Simulation summary

At the vdW-DF3-opt2 level, Ca substituting for Zn in wurtzite ZnTe in P63mc (1 in 18) shows a calculated widest gap near the Fermi level of 1.102 eV and a calculated gap between filled and empty levels of 1.102 eV. Experiment gives ZnTe (P63mc) a band gap of 2.3 eV (nanostructure, micro-photoluminescence of single nanowires at room temperature).
According to DFT (r2SCAN), the (100) surface of Ir2Ni8Zn in C2/m (12.2 Å film) has a surface energy of 2.84 J/m2.
At the hybrid DFT (HSE06) level, a neutral Al-on-Ga antisite (site 3 of 3) in Ga3Al2BAs6 in P3m1 (48-atom cell) shows a calculated widest gap near the Fermi level of 0.828 eV and a calculated gap between filled and empty levels of 0.828 eV.
According to hybrid DFT (HSE06), the (11-20) surface plane of GeSi8C in R3m (film thickness 5.6 Å) has a work function of 5.12 eV.
According to DFT (PBEsol), the (10-10) surface plane of MgCd2Se3 in P-3m1 (film thickness 3.4 Å) has an electron affinity of 4.56 eV.
At the DFT (r2SCAN) level, the (11-20) surface plane of Ba2AuO2Br in R-3m (film thickness 8.6 Å) shows a calculated band gap of 2.47 eV.
According to DFT (r2SCAN), a neutral vacant copper site in V2PdCu in P4/mmm (32-atom simulation cell) has a mean outward shift of the defect site's first shell of neighbours of -0.023 Å and a largest shift of a host atom of 0.071 Å.
At the hybrid DFT (HSE06) level, Ta6WC7 in C2/m shows a density of states within about 0.4 eV of the Fermi level of 0.291 states/eV per atom.